Simulation summary

r²SCAN+D3 gives zinc-blende HgSe a B_0 of 53 GPa. In the lab, HgSe (F-43m) shows a bulk modulus of 51.6 GPa (zinc blende, high-pressure elastic constant measurement).
PBEsol, Reuss's bound at 300 K, on the crystal relaxed again in that predicts that Cs (Im-3m) has a B_0 of 2 GPa. Experimentally, Cs (Im-3m) has a bulk modulus of 2 GPa (298 K, isothermal).
revPBE predicts that L12 ZrRh₃ has a B_0 of 202 GPa.
rVV10 gives NaLiHSiB₃O₈ (P2₁/c) a B_0 of 60 GPa.
r²SCAN+rVV10 predicts that rock-salt AgCl (Fm-3m) has a B_0 of 56 GPa. Experimentally, it has a bulk modulus of 44.17 GPa (rock salt, single crystal, from stiffness constants).
HSE06+D3 predicts that Mo has a B_0 of 313 GPa. In the lab, Mo (Im-3m) shows a bulk modulus of 272.5 GPa (300 K).
DFT-LDA predicts that Re₂P (Pnma) has a B_0 of 335 GPa. As measured, it has a bulk modulus of 304 GPa (powder).
HSEsol gives rock-salt TaC a B_0 of 367 GPa. Measurements on it find a bulk modulus of 330 GPa.
BEEF-vdW gives Nb₂AlC MAX phase (P6₃/mmc) a B_0 of 176 GPa. In the lab, it shows a bulk modulus of 165 GPa (polycrystal, ultrasonic speeds of sound).
PBEsol, Reuss's bound at 300 K, on the crystal relaxed again in that gives cubic Y₂O₃ a B_0 of 144 GPa. When it is measured, the bulk modulus is 147 GPa (C-type cubic bixbyite, powder, high-pressure XRD).
AM05 predicts that NaCl-type SrO has a B_0 of 90 GPa. In experiments on it, the bulk modulus is 91 GPa (powder, high-pressure X-ray diffraction).
optB88-vdW predicts that rock-salt PbTe has a B_0 of 41 GPa. As measured, it has a bulk modulus of 42.6 GPa (single crystal, 200 K, from single-crystal elastic constants).